Computed values

Calculations on PtGaTaTe5 [C2/m] with r2SCAN+rVV10 yield a calculated density of 8.16 g cm⁻³, an energy relative to competing phases of 50 meV/atom, a cohesive energy of the solid of 4.13 eV atom⁻¹ and a total density of states (TDOS) at EF of 0.23 per eV per atom.
Calculations on NiBiO2F [P4mm, No. 99] with HSE06 yield a calculated direct gap Eg^dir of 2.59 eV.
With r²SCAN, we obtain for the (100) LiBe4H21B4 surface [P4/nmm, No. 129] a γ_surf of 0.1 J m⁻².
With r2SCAN+rVV10, we obtain for GaAg3I4 [Cmcm, No. 63] an atomic volume of 32 Å^3/atom.
With r²SCAN, we obtain for Ge3WN6 [P3m1, No. 156] a calculated density of 6.82 g cm⁻³, an energy relative to competing phases of 5 meV/atom and a cohesive energy of the solid of 5.08 eV atom⁻¹.
Calculations on caesium auride [Fm-3m, No. 225] with r²SCAN yield an atomic volume of 48 Å^3/atom. Measurements on CsAu (Pm-3m) find a volume of 38.71 Å³/atom (diffraction).
Calculations on Ni2MoSi2 [Pbcm, No. 57] with r²SCAN yield a calculated density of 7.45 g cm⁻³, an energy relative to competing phases of 57 meV/atom, a cohesive energy of the solid of 5.31 eV atom⁻¹ and a total density of states (TDOS) at EF of 0.27 per eV per atom.
With r²SCAN, we obtain for Mg2Y2BaC3 [P1, No. 1] a calculated density of 3.75 g cm⁻³, an energy relative to competing phases of 73 meV/atom, a cohesive energy of the solid of 4.82 eV atom⁻¹ and a total density of states (TDOS) at EF of 0.34 per eV per atom.
Calculations on Y2Sr3P4 [Pmc21, No. 26] with r²SCAN yield a calculated density of 3.85 g cm⁻³, an energy relative to competing phases of 35 meV/atom, a cohesive energy of the solid of 4.52 eV atom⁻¹ and a total density of states (TDOS) at EF of 0.06 per eV per atom.
Calculations on Sn2Ag [I4/mcm, No. 140] (nonmagnetic calculation) with r2SCAN+rVV10 yield a calculated Eg of 0.0 eV.
Calculations on PdTaY2S6 [P-1, No. 2] with r2SCAN+rVV10 (remark: the magnetic order is undecided) yield a magnetization M of 0.0 μB per atom.
Calculations on PtHfGe [Pnma, No. 62] with PBEsol yield a formation energy from the elements of -1.0 eV atom⁻¹.
With r²SCAN, we obtain for IrIn6O12 [R-3, No. 148] an atomic volume of 12 Å^3/atom.
Calculations on Pb7C2 [R-3m, No. 166] with r²SCAN yield a calculated density of 10.51 g cm⁻³, an energy relative to competing phases of 713 meV/atom, a cohesive energy of the solid of 3.17 eV atom⁻¹ and a total density of states (TDOS) at EF of 0.43 per eV per atom.
Calculations on Fe2O(PO4) [Pnma] with r2SCAN+U yield a maximum atomic magnetic moment μ_max of 3.89 μ_B, a spontaneous magnetization of 0.00 T and an energetic preference for ferromagnetism over the lowest-lying alternative ordering of -81 meV per magnetic atom. In the lab, it shows an ordered moment of 4.22 μB (for Fe, the larger of two iron sites, at 12.1 K).
Calculations on Nb6Mn6ZnGaSi4 [P3] with r²SCAN yield a maximum atomic magnetic moment μ_max of 3.31 μ_B, a spontaneous magnetization of 0.74 T, a magnitude of the spin polarization at the Fermi level of 41 % and an energetic preference for ferromagnetism over the lowest-lying alternative ordering of 32 meV per magnetic atom.
Calculations on HfPdBi2Se6 [P-1, No. 2] with r2SCAN+rVV10 yield a calculated density of 7.18 g cm⁻³, an energy relative to competing phases of 64 meV/atom, a cohesive energy of the solid of 3.94 eV atom⁻¹ and a total density of states (TDOS) at EF of 0.17 per eV per atom.
With the learned potential PET-MAD, at its own relaxed structure and not DFT's, we obtain for Pd2Lu [Fddd, No. 70] a MLIP-relaxed volume of 17.94 Å^3/atom, a formation energy from a machine learning potential at its own optimized geometries of -0.889 eV atom⁻¹ and a MLIP energy above competing phases (MLIP-relaxed structures) of 84 meV/atom.
With r2SCAN+DMFT at 600 K, paramagnetic, we obtain for Mo7Ni3O20 [Cmmm, No. 65] (double counting: following, bands: r2scan, kelvin: 600) a DMFT band gap in the paramagnetic phase of 0.0 eV, a largest long-lived local moment along one axis in paramagnetic DMFT of 1.82 μ_B and a largest equal-time local moment along one axis in DMFT of 2.07 μ_B.
With r²SCAN, we obtain for CoAuO2 [P63/mmc] a shear modulus G of 75 GPa and a Young's modulus of elasticity of 201 GPa.
With r2SCAN+DMFT at 600 K with J = 0.65 eV and a fixed double counting, paramagnetic, we obtain for Ga2RhFe [I4/mmm, No. 139] (j: 0.65, double counting: fixed, bands: r2scan, kelvin: 600) a band gap of the paramagnetic state from DMFT of 0.0 eV, a largest long-lived local moment along one axis in paramagnetic DMFT of 0.94 μ_B and a largest equal-time local moment along one axis in DMFT of 1.87 μ_B.
Calculations on LiCa3RuO6 [R-3c] with r²SCAN yield a shear modulus G of 64 GPa and a Young's modulus of elasticity of 161 GPa.
With r²SCAN, we obtain for AgRu2Ge [Amm2, No. 38] a calculated density of 10.85 g cm⁻³, an energy relative to competing phases of 88 meV/atom, a cohesive energy of the solid of 4.88 eV atom⁻¹ and a total density of states (TDOS) at EF of 0.40 per eV per atom.
With PBEsol, we obtain for the (111) surface of wolframite-type InVO4 [P2/c] a γ_surf of 0.8 J m⁻².
Calculations on Al3ZnO5 [P63mc, No. 186] with r²SCAN yield a calculated density of 3.88 g cm⁻³, an energy relative to competing phases of 313 meV/atom, a cohesive energy of the solid of 5.59 eV atom⁻¹ and a total density of states (TDOS) at EF of 0.05 per eV per atom.
Calculations on the (10-17) Al2Ru3MnZr6O2 surface [R-3m, No. 166] with r²SCAN yield a γ_surf of 2.1 J m⁻².
Calculations on TiCrF8 [Cmm2, No. 35] with r2SCAN+U+rVV10 yield an atomic volume of 12 Å^3/atom.
With r2SCAN+rVV10, we obtain for Li11MgFe12Se12S12 [P1] a calculated Eg of 0.0 eV.
With r2SCAN+rVV10, we obtain for Mg3SbP [R3m] a calculated density of 2.96 g cm⁻³, an energy relative to competing phases of 36 meV/atom and a cohesive energy of the solid of 2.97 eV atom⁻¹.
Calculations on Al2SeF4 [Fmmm] with r2SCAN+rVV10 yield an atomic volume of 16 Å^3/atom.
With r²SCAN, we obtain for Au2GeMoO6 [C2221, No. 20] a magnetization M of 0.0 μB per atom.
Calculations on lithium iron(II) phosphate [Pnma, No. 62] with r2SCAN+U yield a formation energy from the elements of -2.4 eV atom⁻¹. As measured, LiFePO4 (Pnma) has a formation enthalpy of -1616 kJ/mol (triphylite, 298 K).